According to HSE, TaIrPtNi (space group I-4m2) has a computed E_gap of 0.0 eV.
At the r²SCAN level, Sc3HfNb2P6 (space group C2/m) shows a computed E_gap of 0.0 eV.
According to N12, GaNbO4 (space group F-43m) (-0.75% uniaxial strain along [110]) has a computed E_gap of 5.2 eV.
At the GGA-PBEsol level, CaZn5S4Se2 (space group P3m1) shows a computed E_gap of 1.4 eV.
At the r²SCAN+D4 level, ordered ZnAl1.5Ga0.5O4 (space group R-3m) shows a computed E_gap of 4.4 eV.
According to HSE, ordered Ga2CS0.5Se0.5 (space group I-4) (on the lattice of Al4C2SSe) has a computed E_gap of 2.2 eV.
At the SG4 level, RbCaSbI6 (space group P312) shows a computed E_gap of 2.7 eV.
At the DSH level, SrPbO3 (space group C2/m) shows a computed E_gap of 3.2 eV. In the lab, SrPbO3 (Pnma) shows a band gap of 1.76 eV (optical).
At the HSE level, LiAlTe2 (space group P-3m1) shows a computed E_gap of 1.1 eV.
According to HSE, Zr6CN5 (space group P4/mmm) has a computed E_gap of 0.0 eV.
At the HISS level, CaWO4 (space group I41/a) shows a computed E_gap of 6.7 eV.
According to B3LYP, YCuSnSe2S (space group Cc) (+2.4% biaxial strain in the (100) plane) has a computed E_gap of 2.4 eV.